Computed values

formula  symmetry  system  theory  remark  result  experiment
YPb3  Pm-3m, No. 221  constrained to the CaPb3 lattice  DFT (PBEsol)  doubtful  Drude plasma energy (mean over directions) 6.647 eV  -
NbFe6Ge6  P6/mmm  -  DFT (PBE)  -  formation energy -0.18 eV per atom  -
Ba2SnPbO6  Fm-3m, No. 225  under biaxial strain of +2% in the (001) plane  DFT (PBE)  -  volume 16.0 Å³ per atom  -
tetragonal PbTiO3  P4mm, No. 99  under biaxial strain of +2% in the (001) plane  DFT (r2SCAN)  without LO-TO splitting  highest zone-center phonon 692 cm⁻¹  unstrained PbTiO3 (tetragonal, P4mm): highest zone-centre phonon 794 cm⁻¹ (single crystal, A1(LO3) mode, Raman)
MgZnO2  C2/c  -  r²SCANh  -  theoretical band gap 3.89 eV  MgZnO2 (alloy, P63mc): band gap 4.5 eV (film)
ScCu2GaO4  C2/m  -  DFT (PBEsol)  -  formation energy -1.89 eV per atom  -
rock-salt PbTe  Fm-3m  -  revTPSS  without LO-TO splitting  highest zone-center phonon 48 cm⁻¹  highest zone-centre phonon 31.7 cm⁻¹ (a transverse optical mode, at 300 K)
GaAlAsSb  R3m, No. 160  -  DFT (LDA)  -  volume 25.3 Å³ per atom  -